Formula; Symmetry; Case; Method; Remark; Highest zone-center phonon frequency [cm⁻¹]; experiment
zinc-blende SiGe; -; [110], [001] shear strain component = +1.12%; AM05; without LO-TO splitting; 414; Si0.5Ge0.5 (diamond-type random alloy, Fd-3m): highest zone-centre phonon = 490 cm⁻¹ (film, 300 K, Raman scattering)
potassium niobate; P4mm, tetragonal; -; DFT-PBE; without LO-TO splitting; 639; KNbO3 (orthorhombic perovskite, Amm2): highest zone-centre phonon = 602 cm⁻¹ (ceramic, 300 K, Raman scattering)
ZrHfO₄; P2/c, monoclinic; -; DFT-r2SCAN; without LO-TO splitting; 798; -
PbZn2N2; P-3m1; -; PET-OMAD-S (machine-learned potential); without LO-TO splitting; 393; -
chalcopyrite zinc germanium arsenide; -; uniaxial [001] strain of -3%; DFT-PBE; without LO-TO splitting; 260; unstrained ZnGeAs2 (I-42d): highest zone-centre phonon = 276 cm⁻¹ (room-temperature micro-Raman)
scandium niobate; P4̄m2, tetragonal; -; SevenNet-0+D3(BJ) (machine-learned potential); without LO-TO splitting; 650; -
HfZr₃O₈; I4̄2m, tetragonal; -; SevenNet-l3i5+D3(BJ) (machine-learned potential); without LO-TO splitting; 686; -
TiGeO₄; Cmmm, orthorhombic; in the SnGeO₄ lattice; DFT-PBEsol; without LO-TO splitting; 679; -
AlSb; F-43m; -1.5% uniaxial strain along [001]; DFT-PBEsol; without LO-TO splitting; 313; unstrained AlSb (F-43m): highest zone-centre phonon = 319 cm⁻¹ (infrared reststrahlen reflectivity)
zirconium diselenide; -; 2D sheet; PET-MAD-S 1.6+D3(BJ) (machine-learned potential); without LO-TO splitting; 257; -
Ba₂LaSbO₆; R3̄, rhombohedral; -; DFT-PBEsol; without LO-TO splitting; 708; -
CoAg₂Al; R3̄m, rhombohedral; -; EAM (force field); without LO-TO splitting; 261; -
Ge₂Sc₂S₅; P3̄m1, trigonal; -; DFT (LDA); without LO-TO splitting; 363; -
MgZnO₂; P4̄m2, tetragonal; -; DFT-PBEsol; without LO-TO splitting; 603; -
Al₂PAs; P3m1, trigonal; (0001) biaxial strain, ε = +2.4%; DFT-PBE; without LO-TO splitting; 396; -
1T-platinum diselenide; -; -; DFT (LDA); without LO-TO splitting; 218; -
HfWO5; Cc; -; SevenNet-l3i5 (machine-learned potential); without LO-TO splitting; 916; -
HgS; P3221; on the lattice of HgSe; PET-OMat-S (machine-learned potential); without LO-TO splitting; 339; unstrained HgS (cinnabar, P3121): highest zone-centre phonon = 347.6 cm⁻¹ (powder, Raman spectroscopy)
B2 SiRu; -; (001) biaxial strain, ε = +1.6%; PET-OMat-S (machine-learned potential); without LO-TO splitting; 210; -
Au₂Zn; Fd3̄m, cubic; -; DFT-PBEsol; without LO-TO splitting; 250; -
Mg₄AlNbO₈; I4̄, tetragonal; -; DFT-PBE; without LO-TO splitting; 815; -
alpha-V2O5; Pmmn; at 0.5 GPa; PBE+D3(BJ); without LO-TO splitting; 1031; V2O5 (layered V2O5 (PDF 41-1426), Pmmn) at ambient pressure: highest zone-centre phonon = 996 cm⁻¹ (powder, operando Raman spectroscopy)
Cs2NaYCl6; Fm-3m; -; DFT-PBEsol; without LO-TO splitting; 283; highest zone-centre phonon = 285 cm⁻¹ (Raman spectroscopy)
Ba₃CaF₈; Pm3̄m, cubic; -; DFT-PBE; without LO-TO splitting; 330; -
GeSi₄C₄Sn; Imm2, orthorhombic; -; PET-OMat-S (machine-learned potential); without LO-TO splitting; 741; -
lonsdaleite germanium; -; -; SevenNet-l3i5 (machine-learned potential); without LO-TO splitting; 220; highest zone-centre phonon = 299 cm⁻¹ (4-layer polytype, powder, Raman)
Ag₄GeSiSb₄; Amm2, orthorhombic; -; PET-OMAD-S (machine-learned potential); without LO-TO splitting; 350; -
BiSbSe2Te; R3m; -; PET-MAD-S 1.6+D3(BJ) (machine-learned potential); without LO-TO splitting; 198; highest zone-centre phonon = 186.6 cm⁻¹ (5 K, polarised Raman scattering)
BaYLi2O5; P4/mmm; -; MACE-MPA-0 (machine-learned potential); "doubtful: it relaxed to a cell whose proportions differ from the given one's by over 8%; without LO-TO splitting"; 506; -
CrSe2; P63/mmc; +1% biaxial strain in the (0001) plane; r2SCAN+rVV10; without LO-TO splitting; 403; -
cubic strontium fluoride; Fm3̄m, cubic; (110) biaxial strain, ε = -2%; PBE+D3(BJ)+SOC; without LO-TO splitting; 311; unstrained SrF2 (fluorite, Fm-3m): highest zone-centre phonon = 383 cm⁻¹ (300 K)
2H-WSSe; -; (0001) biaxial strain, ε = +1%; PET-OMat-S+D3(BJ) (machine-learned potential); without LO-TO splitting; 417; WSSe (Janus 2H-type monolayer, P3m1): highest zone-centre phonon = 420 cm⁻¹ (monolayer, 298 K, Raman)